Simulation summary

DFT-LDA predicts that rocksalt cadmium telluride [Fm-3m, No. 225] has a volume of 26.3 Å³ per atom. When CdTe (F-43m) is measured, the volume is 34.01 Å³/atom (diffraction). PET-OMAD-S (machine-learned potential) predicts that Ta3VO10 [Amm2] (+1.6% biaxial strain in the (001) plane) has a volume of 16.7 Å³ per atom. GGA-PBE predicts that chalcopyrite silver aluminium selenide (under an applied pressure of 1.5 GPa) has a volume of 24.6 Å³ per atom. Measurements on AgAlSe2 (I-42d) at ambient pressure find a volume of 23.83 Å³/atom (diffraction). EAM (force field) gives TiCoNi₂Al₂ [Amm2, No. 38] (under an applied pressure of 4 GPa) a volume of 13.2 Å³ per atom. optB88-vdW gives SiSn [F-43m, No. 216] a volume of 28.6 Å³ per atom. PET-OMat-S (machine-learned potential) gives Sc₃V₃Bi₂ [Amm2, No. 38] (under an applied pressure of 1 GPa) a volume of 20.1 Å³ per atom. SevenNet-l3i5 (machine-learned potential) gives perovskite-type YRh₃B [Pm-3m, No. 221] (under biaxial strain of +3% in the (110) plane) a volume of 15.4 Å³ per atom. When unstrained YRh3B (Pm-3m) is measured, the volume is 14.44 Å³/atom (diffraction). MACE-MPA-0 (machine-learned potential) predicts that WO3 [P4/nmm] has a volume of 14.5 Å³ per atom. Measurements on it find a volume of 13.83 Å³/atom (diffraction). GGA-PBE gives AgAsSe2 [R-3m] (at 0.5 GPa) a volume of 21.7 Å³ per atom. In experiments on AgAsSe2 (R-3m) at ambient pressure, the volume is 22.54 Å³/atom (diffraction). PBE+U predicts that NaCr₇O₁₂ [Im-3, No. 204] has a volume of 10.3 Å³ per atom. GGA-PBE gives iron platinum [P-6m2, No. 187] a volume of 14.1 Å³ per atom. When FePt (P4/mmm) is measured, the volume is 13.70 Å³/atom (diffraction). GGA-PBE predicts that Ir₂Ni₂GeSi [P3m1, No. 156] has a volume of 13.2 Å³ per atom.